First-principles data

Calculations on B1 cadmium sulphide with r²SCAN yield a lattice parameter along the a axis of 5.460 Å, a density of 5.897 g/cm^3, an average nearest-neighbour interatomic distance of 2.730 Å and a mean bond length at the Cd site for 6-fold coordination of 2.730 Å. As measured, CdS (Fm-3m) has a = 5.464 Å (powder). As measured, CdS (P63mc) has a density of 4.82 g/cm³ (300 K).